At the HSE06 level, germanium phosphide (space group #164) (keeping the SiP lattice) shows a calculated min. direct gap of 2.304 eV. In the lab, unstrained GeP (C2/m) shows a band gap of 0.9 eV.

According to r2SCAN+rVV10, Pt$_{2}$SnTiSe$_{8}$ (space group #10) (remark: doubtful: the gap is so narrow that the bands may be crossed or inverted) has a calculated min. direct gap of 0.351 eV.